Tl₂SnS₃ (C2/m) was studied in HSE06, where its E_f equals -0.44 eV atom⁻¹.

Within r2SCAN0, olivine lithium ferrophosphate (remark: in its own antiferromagnetic order) is found to have a magnetic moment of 0.00 μB/atom. Experimentally, it has a saturation moment per atom of 0.6286 μB (orthorhombic olivine, single crystal, in a saturating field, 5 K, pulsed-field magnetization).

K3SbS4 (Cmc21) was studied in optB88-vdW, where its E_f equals -1.01 eV atom⁻¹.

Within GGA-PBEsol, tetragonal CsPb₂Br₅ is found to have an a-axis length of 8.377 Å and a cell length c of 15.257 Å. Experimentally, CsPb2Br5 (I4/mcm) has a = 8.493, c = 15.179 Å (layered tetragonal, single crystal, 300 K, single-crystal XRD).